DFT results

With MACE-MPA-0 (machine-learned potential), we obtain for MnCoPb (F-43m, No. 216) an atomic volume of 20 Å³ per atom. With LDA, we obtain for GaAl5P3As3 (P3m1) (-2% biaxial strain in the (0001) plane) an atomic volume of 20 Å³ per atom. Calculations on Ca2AlBiO6 (Fm-3m, No. 225) (at 6 GPa) with r2SCAN yield an atomic volume of 12 Å³ per atom. With PBEsol, we obtain for ThCoZn4 (Cmcm, No. 63) an atomic volume of 17 Å³ per atom. With SevenNet-0 (machine-learned potential), we obtain for Sr2ZrSnO6 (C2/m, No. 12) (+1.5% biaxial strain in the (001) plane) an atomic volume of 14 Å³ per atom. When TaS2 (P63/mmc) at ambient pressure is measured, the volume is 19.18 Å³/atom (diffraction). Calculations on 2H-TaS2 (P63/mmc) (at 1.5 GPa) with optB88-vdW yield an atomic volume of 19 Å³ per atom. With PBEsol, we obtain for Y2Sc5N7 (R-3m, No. 166) (-2.25% biaxial strain in the (0001) plane) an atomic volume of 12 Å³ per atom. With PBEsol, we obtain for ilmenite zinc metastannate an atomic volume of 11 Å³ per atom. Experimentally, BaAg2SnSe4 (I222) has a volume of 27.81 Å³/atom (298 K, diffraction). With PET-OMat-S (machine-learned potential), we obtain for BaAg2SnSe4 (I222, No. 23) an atomic volume of 30 Å³ per atom. Calculations on HfRuTi2O8 (P422, No. 89) with PBE yield an atomic volume of 10 Å³ per atom. With vdW-DF, we obtain for PbSnTe2 (P4/mmm, No. 123) an atomic volume of 37 Å³ per atom. With EAM (force field), we obtain for TaMo (R-3m) (+3% biaxial strain in the (0001) plane) an atomic volume of 17 Å³ per atom. Calculations on MoTiC2 (R-3m, No. 166) with LDA yield an atomic volume of 10 Å³ per atom. Calculations on CaPbZr2O6 (Amm2, No. 38) (at 16 GPa) with PBEsol yield an atomic volume of 12 Å³ per atom. Calculations on BST50 (P4/mmm, No. 123) (+3.6% biaxial strain in the (110) plane) with rigid-ion Morse (force field) yield an atomic volume of 13 Å³ per atom. Calculations on In2Ga3NAs4 (R3m, No. 160) with r2SCAN yield an atomic volume of 22 Å³ per atom. With PET-OMat-S (machine-learned potential), we obtain for MnZnCo4S8 (F-43m, No. 216) an atomic volume of 16 Å³ per atom. With PBE+U, we obtain for Sr3V2AlO9 (Cm, No. 8) an atomic volume of 12 Å³ per atom. As measured, ScFe2 (Fd-3m) has a volume of 14.53 Å³/atom (diffraction). Calculations on C14 ScFe2 (P63/mmc, No. 194) (no spin) with PBEsol yield an atomic volume of 13 Å³ per atom. Calculations on W2Re2S3Se5 (P3m1, No. 156) with PBE+D3(BJ) yield an atomic volume of 19 Å³ per atom. Calculations on In2Ga2P3As (R3m) (-1.5% biaxial strain in the (0001) plane) with PET-OMat-S+D3(BJ) (machine-learned potential) yield an atomic volume of 23 Å³ per atom. Calculations on CdHgSTe (R3m, No. 160) with TPSS yield an atomic volume of 31 Å³ per atom. With MEAM (force field), we obtain for MnFe3 (Pm-3m, No. 221) an atomic volume of 12 Å³ per atom. Measurements on unstrained CdSe (P63mc) find a volume of 28.05 Å³/atom (diffraction). With PBEsol, we obtain for wurtzite cadmium selenide (P63mc, No. 186) (+1.6% biaxial strain in the (11-20) plane) an atomic volume of 29 Å³ per atom. With PBE, we obtain for SiSn (P63mc, No. 186) an atomic volume of 28 Å³ per atom. Calculations on Pb4S2SeTe (Pmm2, No. 25) with rev-vdW-DF2 yield an atomic volume of 29 Å³ per atom. Experiment gives unstrained Cu2FeGeS4 (I-42m) a volume of 18.63 Å³/atom (diffraction). With PBE, we obtain for Cu2FeGeS4 (I-42m) (-0.8% uniaxial strain along [001]) (remark: not the ground state) an atomic volume of 19 Å³ per atom. With MACE-MPA-0 (machine-learned potential), we obtain for AgNbS3 (R3, No. 146) (R3 order with 50% unlike pairs) an atomic volume of 21 Å³ per atom. Calculations on TlIn2P3 (I-4m2, No. 119) with r2SCAN+D3(BJ) yield an atomic volume of 26 Å³ per atom. With PBEsol, we obtain for bismuth disulfide (C2/m, No. 12) an atomic volume of 23 Å³ per atom. Calculations on FeCoNi (Imm2, No. 44) (+1.5% uniaxial strain along [010]) with PET-OMat-S (machine-learned potential) yield an atomic volume of 11 Å³ per atom. When GeO2 (P3221) is measured, the volume is 13.53 Å³/atom (diffraction). Calculations on alpha-quartz germania with rigid-ion Morse (force field) yield an atomic volume of 17 Å³ per atom.